Calculated properties

HSE06@PBE predicts that a neutral Sn-on-Si antisite (next to 4 Si) in SnSi7 (P-43m) (32-atom cell) has a calculated widest gap near the Fermi level of 0.701 eV and a calculated gap between filled and empty levels of 0.701 eV.

hybrid DFT (HSE06) gives InAl2SbAs2 (100) (Imm2, No. 44) (t_film = 10.5 Å) an electron affinity of 4.09 eV.

DFT (PBEsol) gives AlInGa4P4As2 (010) (Cm, No. 8) (t_film = 17.8 Å) a mean distance to the nearest neighbour of 2.379 Å, a distance between the film's outermost nuclei of 16.59 Å and a shortest distance between two atoms of 2.332 Å.

DFT (PBE) predicts that the (110) surface of PdAu (Pm-3m) (6.8 Å film) has a mean distance to the nearest neighbour of 2.776 Å, a distance between the film's outermost nuclei of 4.560 Å and a shortest distance between two atoms of 2.765 Å.

SCAN gives a neutral carbon-on-germanium antisite defect (C_Ge) in Si4GeC3 (P-43m, No. 215) (32-atom host supercell) a density of states within about 0.4 eV of the Fermi level of 0.061 states/eV per atom.

SCAN gives CdHgSSe (11-20) (R3m, No. 160) (t_film = 8.5 Å) (remark: doubtful: it includes the strain energy of another functional's geometry) a surface energy of 0.28 J/m2.

PET-MAD-S 1.6 (machine-learned potential) predicts that yellow-phase caesium lead iodide (010) (t_film = 9.5 Å) has a surface energy of 0.17 J/m2.

SevenNet-l3i5 (machine-learned potential) predicts that a neutral antimony vacancy (V_Sb) (next to 6 Au and 3 Cu) in AuCuSb (Pmm2, No. 25) (supercell size: 24 atoms, reference: pure elements) (remark: doubtful: it relaxed to a cell whose proportions differ from the given one's by over 8%) has a formation energy of 0.79 eV.

DFT (r2SCAN) gives copper (311) (t_film = 10.8 Å) a density of states within about 0.2 eV of the Fermi level of 0.278 states/eV per atom.

RPBE predicts that MgMnN2 (I-42d, No. 122) (remark: doubtful) has a density of states within about 0.2 eV of the Fermi level of 0.565 states/eV per atom.

PBE+D3(BJ) gives a sheet of WTeSe (C2/m, No. 12) (1L) (remark: doubtful) a mean electron effective mass of 0.54 m_e.

PET-OMat-S (machine-learned potential) predicts that a neutral silicon vacancy (V_Si) (site 1 of 4) in ordered Ge0.375Si0.625 (Amm2, No. 38) (supercell size: 32 atoms, chemical potential limit: Ge-rich) has a formation energy of 3.00 eV.

MS2 predicts that Bi substituting for Sn in MgSnSb2 (R3m) (1 in 7) (remark: doubtful) has a density of states within about 0.4 eV of the Fermi level of 0.213 states/eV per atom.

DFT-LDA predicts that scandium on the tungsten site (Sc_W) in a sheet of tungsten telluride (substituted fraction x = 1/12) has a work function of 4.93 eV.

DFT (PBE) predicts that Ba2Sb (100) (I4/mmm, No. 139) (t_film = 7.9 Å) has a surface energy of 0.40 J/m2.

PET-OMat-S (machine-learned potential) gives aluminum on the silicon site (Al_Si) in C11b tungsten silicide (substituted fraction x = 1/18) a substitution energy of 0.14 eV.

PBE+D3(BJ) predicts that a sheet of W2MoS6 (Cm, No. 8) (2L) has a calculated smallest direct gap of 1.649 eV.

PBE+D3(BJ) gives Sb substituting for Se (site 2 of 2) in KRb3Se2Br6Cl6 (R3m) (1 in 4) (remark: doubtful: the moment doesn't fit the electron count, so bands are partly filled on this k-mesh) a net spin moment of the cell of 0.556 μB and a largest spin moment on one atom of 0.103 μB.

SevenNet-l3i5 (machine-learned potential) gives Al2Cl5F (I4/mmm, No. 139) a bulk modulus of 56 GPa.

DFT (PBEsol) predicts that ThCr2Si2-type BaRh2As2 (101) (I4/mmm, No. 139) (t_film = 7.7 Å) has a work function of 3.80 eV.

DFT-LDA gives a sheet of Sb3GaS4Te2 (remark: doubtful) an electron affinity of 4.70 eV.

PET-OMat-S (machine-learned potential) gives a neutral As vacancy (next to 3 Al and 1 Ga) in GaAl2PAs2 (P3m1) (24-atom cell, from the pure elements) a formation energy of 3.43 eV.

DFT (PBEsol) gives silicon on the arsenic site (Si_As) in ordered InP0.5As0.5 (R-3m, No. 166) (14.3% Si doping) a density of states within about 0.4 eV of the Fermi level of 0.460 states/eV per atom.

In experiments on Co (cubic close-packed (fcc), nanocrystalline, Fm-3m), the ordered moment is 1.8 μB (film, 21.6 nm, for Co, 300 K, SQUID magnetometry). revPBE gives face-centered cubic cobalt metal a density of states within about 0.4 eV of the Fermi level of 1.076 states/eV per atom, a spin polarisation near the Fermi level of -70.49 % and a largest spin moment on one atom of 1.677 μB.